{"compound": "orthorhombic MoWTaSi₆", "space_group": "Fmm2", "method": "r2SCAN meta-GGA", "volume [Å³ per atom]": 13.8}
{"compound": "CdZnO2", "space_group": "Cm", "system": "neutral Zn interstitial, under +3% of biaxial strain in the (10-10) plane (on the ordered crystal's own axes), 36-atom cell, from the pure elements", "method": "DFT (PBE)", "defect formation energy [eV]": 0.51}
{"compound": "rhombohedral NaYS₂ (sodium yttrium sulfide)", "space_group": "R3̄m", "method": "BLYP", "computed band gap [eV]": 2.29, "observed": "NaYS2 (R-3m): band gap 4.01 eV (doped, band edge in photoluminescence excitation)"}
{"compound": "monoclinic ordered In₀.₅Ga₀.₅N", "space_group": "Cm", "method": "PET-MAD-S 1.6+D3(BJ) (machine-learned potential)", "volume [Å³ per atom]": 13.3}
{"compound": "tetragonal AlBAs₂", "space_group": "P4̄m2", "method": "DFT (PBE)", "volume [Å³ per atom]": 18.5}
{"compound": "InGa3TeSe3", "space_group": "P3m1", "system": "neutral Ga interstitial, under -2.4% of biaxial strain in the (0001) plane (on the ordered crystal's own axes), 32-atom cell, from the pure elements", "method": "PBE+D3(BJ)", "defect formation energy [eV]": 1.31}
{"compound": "(010)-oriented orthorhombic chromium arsenide surface", "system": "slab thickness = 5.4 Å", "method": "DFT (PBE)", "mean distance to the nearest neighbour [Å]": 2.448, "distance between the film's outermost nuclei [Å]": 3.677, "shortest distance between two atoms [Å]": 2.447}
{"compound": "(110)-oriented CsCl-type TiCo surface", "system": "slab thickness = 16.9 Å", "method": "DFT (PBE)", "mean distance to the nearest neighbour [Å]": 2.531, "distance between the film's outermost nuclei [Å]": 14.86, "shortest distance between two atoms [Å]": 2.377}
{"compound": "hexagonal NbC (niobium monocarbide)", "space_group": "P6₃/mmc", "system": "(101̄0) face, slab thickness = 16.2 Å", "method": "DFT (PBE)", "computed band gap [eV]": 0.00, "observed": "bulk NbC (phase not stated): band gap 0 eV (a metal, no gap)"}
{"compound": "orthorhombic Sn₂Zn₃Pt₃", "space_group": "Pmm2", "method": "r2SCAN meta-GGA", "density of states within about 0.4 eV of the Fermi level [states/eV per atom]": 0.294}
{"compound": "WSi₂ (tungsten disilicide)", "system": "slab cut parallel to the (110) plane, approximately 9 Å thick, with Nb on the outermost W sites", "method": "DFT-LDA", "density of states within about 0.2 eV of the Fermi level [states/eV per atom]": 0.591}
{"compound": "rhombohedral FeCrO₃", "space_group": "R3̄", "system": "Ni replacing Fe, substituted fraction x = 1/8", "method": "PBE+U", "net spin moment of the cell [μB]": 14, "largest spin moment on one atom [μB]": 4.197}
{"compound": "(010)-oriented monoclinic ordered InP₀.₆As₀.₄ surface", "space_group": "Cm", "system": "slab thickness = 6.4 Å", "method": "DFT (PBE)", "mean distance to the nearest neighbour [Å]": 2.587, "distance between the film's outermost nuclei [Å]": 4.885, "shortest distance between two atoms [Å]": 2.544}
{"compound": "trigonal ordered WS₀.₅Se₁.₅", "space_group": "P3m1", "system": "neutral Se-on-W antisite (next to 6 Se), 24-atom cell, μ_i = μ_i(pure element)", "method": "DFT (PBE)", "remark": "doubtful: it includes the strain energy of another functional's geometry", "defect formation energy [eV]": 5.38}
{"compound": "trigonal Al₂VTi₃C₂", "space_group": "P3m1", "system": "N replacing C (next to 3 Ti and 3 V), 12.5% N substitution", "method": "DFT (PBEsol)", "density of states within about 0.4 eV of the Fermi level [states/eV per atom]": 0.457}
{"compound": "(112̄0)-oriented AlB2-type lutetium diboride surface", "space_group": "P6/mmm", "system": "slab thickness = 9.6 Å", "method": "r2SCAN meta-GGA", "work function [eV]": 3.44}